{"compound": "ordered GaTe0.5Se0.5", "space_group": "P-6m2", "method": "PBEsol+D3(BJ)", "elastic stiffness constant C33 [GPa]": 54.62, "elastic stiffness constant C44 [GPa]": 14.39}
{"compound": "Zn5Ni4Pt", "space_group": "C2/m", "system": "uniaxial strain ε = +3% along [100]", "method": "DFT (PBEsol)", "strain energy [meV atom⁻¹]": 4.063, "axial stress under uniaxial loading (tensile positive) [GPa]": 3.737}
{"compound": "CSi2O6", "space_group": "C222", "method": "DFT (PBE)", "remark": "doubtful", "hole conductivity effective mass (directional harmonic mean) [mₑ]": 2.422}
{"compound": "Ga2Cu9Au", "space_group": "P3m1", "system": "+1.6% (0001) biaxial strain, out-of-plane dimension fixed", "method": "AM05", "remark": "doubtful", "DOS within ~0.4 eV of EF [states/eV per atom]": 0.321}
{"compound": "Fe4B3", "space_group": "C2/c", "method": "DFT (PBEsol)", "DOS within ~0.4 eV of EF [states/eV per atom]": 0.677, "spin polarization around the Fermi energy [%]": -29.30, "highest spin magnetic moment among all atomic sites [μ_B]": 1.644}
{"compound": "Ge3SiO8", "space_group": "Immm", "method": "DFT (PBE)", "density ρ [g/cm3]": 5.556, "mean nearest-neighbour distance [angstrom]": 1.856, "unit cell dimension a [angstrom]": 6.244, "lattice constant b [angstrom]": 6.277, "unit-cell parameter c [angstrom]": 11.41}
{"compound": "Cu3Pt", "space_group": "Pm-3m", "system": "at 5 GPa", "method": "MACE-MPA-0 (machine-learned potential)", "volume per atom [Å³/atom]": 12.6}
{"compound": "Nb2TaP3", "space_group": "Cm", "method": "r2SCAN meta-GGA", "DOS within ~0.2 eV of EF [states/eV per atom]": 0.172}
{"compound": "Os3LaSi2", "space_group": "P6/mmm", "system": "uniaxial strain ε = -1% along [11-20]", "method": "PET-OMat-S (machine-learned potential)", "volume per atom [Å³/atom]": 17.0}
{"compound": "K2ClBr", "space_group": "R-3m", "system": "+0.8% biaxial strain in the (0001) plane", "method": "DFT (PBE)", "strain energy [meV atom⁻¹]": 0.280, "avg. in-plane stress (+ = tension) [GPa]": 0.181}
{"compound": "cubic TiPbO3", "space_group": "Pm-3m", "method": "DFT (PBEsol)", "volume per atom [Å³/atom]": 12.2, "lab value": "TiPbO3 (P4mm): volume = 12.68 Å³/atom (298 K, diffraction)"}
{"compound": "HgZn3S4", "space_group": "P3m1", "system": "+1.5% biaxial strain in the (0001) plane", "method": "DFT (PBE)", "frequency of the lowest Γ-point optical mode (negative values denote imaginary frequencies) [1/cm]": 31.83}
{"compound": "SnAgLu", "space_group": "P-62m", "method": "DFT (PBEsol)", "volume per atom [Å³/atom]": 21.8}
{"compound": "B8N7P", "space_group": "Fmm2", "method": "HSE06@PBE", "calculated minimum direct band gap [eV]": 3.208}
{"compound": "NbScGe2", "space_group": "Pmn21", "system": "under biaxial strain of -0.75% in the (100) plane", "method": "DFT (PBE)", "distance from scandium to the furthest atom in its first coordination sphere [angstrom]": 3.044, "strain perpendicular to the (100) plane [%]": 0.653}
{"compound": "Au8Ca3", "space_group": "Im-3m", "system": "at 6 GPa", "method": "MACE-MPA-0 (machine-learned potential)", "volume per atom [Å³/atom]": 21.1}
{"compound": "MnP-type NiSi", "space_group": "Pnma", "system": "under biaxial strain of +2% in the (001) plane", "method": "GFN1-xTB (tight binding)", "remark": "doubtful: it relaxed to a cell whose proportions differ from the given one's by over 8%", "volume per atom [Å³/atom]": 14.1, "lab value": "unstrained NiSi (Pnma): volume = 12.10 Å³/atom (diffraction)"}
{"compound": "CaCsIBr2", "space_group": "P4/mmm", "method": "DFT (PBEsol)", "hole conductivity effective mass (directional harmonic mean) [mₑ]": 1.161}
{"compound": "Zn10CdCa", "space_group": "P6/mmm", "system": "uniaxial strain ε = +2.4% along [11-20]", "method": "DFT-LDA", "DOS within ~0.4 eV of EF [states/eV per atom]": 0.331}
{"compound": "Mg2GeHfO6", "space_group": "Cc", "method": "HSE06@PBE", "calculated minimum direct band gap [eV]": 5.025}
{"compound": "ordered Ga0.5Al0.5N", "space_group": "P4/mmm", "system": "uniaxial strain ε = -2% along [001]", "method": "DFT (PBE)", "remark": "without LO-TO splitting", "ω_max(Γ) [1/cm]": 665}
{"compound": "HgCs2Te2", "space_group": "Pbam", "method": "DFT (PBEsol)", "VRH shear modulus G [GPa]": 4.71, "VRH Young's modulus [GPa]": 12.31, "VRH Poisson's ratio": 0.307, "longitudinal sound speed in the polycrystalline material [km/s]": 1.821, "isotropic aggregate VS [km/s]": 0.960}
{"compound": "Ga8N5P3", "space_group": "P3m1", "method": "rev-vdW-DF2", "unit cell dimension a [angstrom]": 3.235, "density ρ [g/cm3]": 4.425, "mean nearest-neighbour distance [angstrom]": 2.070}
{"compound": "ScSbSeTe2", "system": "freestanding sheet", "method": "DFT (PBE)", "remark": "doubtful", "valence band maximum below the vacuum level [eV]": 5.07}
{"compound": "L12 ScAl3", "space_group": "Pm-3m", "method": "DFT (PBE)", "volume per atom [Å³/atom]": 17.3}
{"compound": "NiCo2Mn3", "space_group": "P-3m1", "method": "vdW-DF-cx", "net spin moment [μ_B/atom]": 2.18}
{"compound": "MoNbAs2", "space_group": "P-6m2", "system": "applied [1-100]–[11-20] shear of +2.4%", "method": "r2SCAN meta-GGA", "DOS within ~0.2 eV of EF [states/eV per atom]": 0.648}
{"compound": "Mo2CrTaN4", "space_group": "P-6m2", "system": "uniaxial strain ε = -2.25% along [11-20]", "method": "PET-OMat-S (machine-learned potential)", "strain energy [meV atom⁻¹]": 7.726, "axial stress under uniaxial loading (tensile positive) [GPa]": -11.38}
{"compound": "PbSe", "system": "freestanding sheet, in-plane εxx = εyy = +1%", "method": "GFN1-xTB (tight binding)", "strain energy [meV atom⁻¹]": 2.675, "average in-plane stress (tensile positive) [N/m]": 0.979}
{"compound": "ordered Ge0.5Si0.5O2", "space_group": "P21/c", "system": "uniaxial strain ε = -0.5% along [100]", "method": "DFT (PBEsol)", "calculated energy gap [eV]": 2.78}
{"compound": "Cd2MnTe3", "space_group": "Cm", "system": "+3% uniaxial strain along [010]", "method": "DFT (PBEsol)", "remark": "doubtful", "hole conductivity effective mass (directional harmonic mean) [mₑ]": 0.842}
{"compound": "Ni2CuO3", "space_group": "P-3m1", "method": "DFT (PBEsol)", "calculated energy gap [eV]": 0.00}